First-principles data

GGA-PBEsol gives Sn2PbSrO6 (P4/mmm) (remark: doubtful: it includes the strain energy of another functional's geometry) a ΔHf of -1.9 eV per atom.

PBEsol+D3(BJ) gives Ga5P2As2Sb (Cm) (-1.5% equibiaxial strain in (001)) (remark: doubtful) a directional harmonic mean hole mass ⟨1/mh*⟩⁻¹ of 0.119 m_e.

DFT-LDA gives TiZrO4 (Cm) (remark: doubtful) a directional harmonic mean hole mass ⟨1/mh*⟩⁻¹ of 4.767 m_e.

HSE06@PBE predicts that Al5Y2BN8 (P3m1) (under 9 GPa) has a theoretical smallest direct gap of 3.593 eV.

r²SCAN+rVV10 gives WMoSe2Te2 (P3m1) (remark: doubtful: it includes the strain energy of another functional's geometry) a ΔHf of -0.4 eV per atom.

SevenNet-0+D3(BJ) (machine-learned potential) gives GeSi2N4 (Pm) ([100] axis strained uniaxially by +1.5%) an energy relative to the unstrained structure of 1.893 meV per atom and a uniaxial stress (+ tensile, − compressive) of 3.686 GPa.

GGA-PBEsol predicts that alumotantite (TaAlO4) ([010] axis strained uniaxially by -1%) has a volume of 10 Å³ per atom. In experiments on unstrained TaAlO4 (Pbcn), the volume is 10.06 Å³/atom (diffraction).

r²SCAN gives AlAuTe2 (P-3m1) a ΔHf of -0.1 eV per atom.

PBEsol+D3(BJ) gives Sb2STe2 (R3m) a theoretical smallest direct gap of 0.433 eV.

GGA-PBE predicts that Ba2TiSnO6 (Fm-3m) (-0.8% biaxial strain in the (001) plane) has an energy relative to the unstrained structure of 1.716 meV per atom and a mean biaxial stress (tension positive) of -2.495 GPa.

GGA-PBE predicts that Cd2STe (P3m1) (P3m1 atomic arrangement with 38% mixed pairs) (remark: doubtful: it includes the strain energy of another functional's geometry) has an energy relative to the P3m1 ordering with 25% unlike pairs of 2.155 meV per atom.

PBE+D3(BJ) predicts that ReMoS4 (P-6m2) (under 2 GPa) has an average DOS within approximately ±0.2 eV of the Fermi level of 0.515 states/eV per atom.

PET-MAD-S 1.6 (machine-learned potential) predicts that Cs2CuAsBr6 (P4/mmm) has a volume of 31 Å³ per atom.

mBJ gives w-BAs a theoretical energy gap of 1.7 eV. Measurements on BAs (cubic, F-43m) find a band gap of 1.81 eV.

PET-OMat-S (machine-learned potential) predicts that Na3In (Fm-3m) (on the lattice of Na3Hg) (remark: without LO-TO splitting) has a top zone-centre optical mode of 145 cm-1.

rev-vdW-DF2 gives ScGe2SbTe5 (P3m1) a unit-cell parameter a of 4.214 Å, a lattice constant c of 17.06 Å, a density of 6.011 g/cm³ and an average nearest-neighbor distance ⟨dNN⟩ of 2.931 Å.